Mg2GeSiO6 (Cc, no. 9), (010) biaxial strain, ε = -2.4% by DFT (PBEsol) => lattice constant a 9.286 Å, lattice constant b 9.097 Å, lattice constant c 4.965 Å, density 3.971 g/cm³, mean distance to the nearest neighbour 1.743 Å, shortest distance from Mg to its first shell of neighbours 1.979 Å
ordered InP0.75As0.25 (Cm, no. 8), (010) biaxial strain, ε = +1% by AM05 => calculated band gap 0.2 eV
gallium(III) nitride (GaN) (R-3m, no. 166) by HSE06@PBE => calculated band gap 1.7 eV; vs expt.: GaN (wurtzite, P63mc): band gap 3.5 eV
BiSbSe3, sheet, +2.4% biaxial strain in its plane by DFT (r2SCAN) (remark: doubtful) => electron affinity 5.4 eV
Zn3InAlO6 (R3m, no. 160), (0001) biaxial strain, ε = +1% by DFT (LDA) => volume 11 Å³/atom
NiCu5Al2 (R-3m, no. 166), (11-20) biaxial strain, ε = -2% by MACE-MPA-0 (machine-learned potential) => volume 12 Å³/atom
YSc2N3 (P-3m1, no. 164) by r²SCAN+rVV10 => elastic constant C13 93.16 GPa, elastic constant C33 415.0 GPa, elastic constant C44 149.9 GPa, Poisson's ratio (Hill average) 0.197, longitudinal speed of sound in a polycrystal 8.982 km/s, transverse speed of sound in a polycrystal 5.518 km/s
cubic antiperovskite Ca3SbN, uniaxial [110] strain of -2% by HSE06@PBE => calculated smallest direct gap 1.224 eV